Computed values

crystal	space group	case	functional	remark	result	expt.
GaIn2N3	Imm2	-	B3LYP	-	calculated minimum direct energy gap 1.397 eV; median energy of optical transitions 7.002 eV	-
Zr6FeGaSn	P-6	-2% equibiaxial strain in (0001)	mBEEF	-	DOS within ~0.2 eV of EF 1.138 states/eV per atom; E(ε) − E(0) 8.810 meV/atom; average in-plane stress (σxx + σyy)/2 (tensile > 0) -3.004 GPa	-
Na4AlGaF10	C2/m	shear strain of +5.4% between the [100] and [010] directions	DFT (r2SCAN)	-	median energy of optical transitions 16.44 eV; E(ε) − E(0) 2.060 meV/atom; stress in shear 0.993 GPa	-
CaS2C2O6Br6	R-3	-	r2SCAN+D3(BJ)	doubtful	harmonic mean of the directional hole effective masses 1.904 m₀	-
Si2H6O2S	Cmcm	-	MGGAC	-	calculated minimum direct energy gap 4.199 eV	-
NbS (niobium monosulfide)	P63/mmc	initialized in the wurtzite phase	DFT (LDA)	-	atomic volume 18 A^3/atom	NbS (P-6m2): volume = 15.55 Å³/atom (diffraction)
YB6 (yttrium hexaboride)	Pm-3m	-	PBEsol+SOC	-	DOS within ~0.4 eV of EF 0.124 states/eV per atom	-
V2GaSi	P63/mmc	-	DFT (LDA)	-	atomic volume 14 A^3/atom	-
BaAgBi	P63/mmc	-1.5% equibiaxial strain in (11-20)	DFT (PBEsol)	-	E(ε) − E(0) 3.489 meV/atom; average in-plane stress (σxx + σyy)/2 (tensile > 0) -1.146 GPa	-
Rh3CuAl4	Pmmm	-	M06-SX	-	calculated band-gap energy 0.0 eV	-
BaCu3O4	Cmmm	under uniaxial strain of +2.25% in the [001] direction	DFT (r2SCAN)	doubtful	largest atomic spin magnetic moment 0.525 μ_B; E(ε) − E(0) 1.197 meV/atom	-
NiVO4	P2/c	-	DFT (r2SCAN)	-	DOS within ~0.4 eV of EF 0.307 states/eV per atom; electron spin polarization in an energy window around EF 79.88 %; largest atomic spin magnetic moment 0.933 μ_B	-
Ag2S3	Fdd2	-	hybrid DFT (HSE06)	doubtful: it includes the strain energy of another functional's geometry	E_f 0.0 eV/atom	-
InGa6P3As4	R3m	-	DFT (PBEsol)	-	atomic volume 22 A^3/atom	-
Pb4Sn2SeTe5	P3m1	-	DFT (PBEsol)	-	unit-cell parameter a 4.477 Å; lattice parameter c 21.95 Å; volumetric mass density 7.771 g cm⁻³; mean NN distance 3.144 Å	-
Zn2SnSiAs4	Ama2	-	DFT (PBEsol)	-	atomic volume 23 A^3/atom	-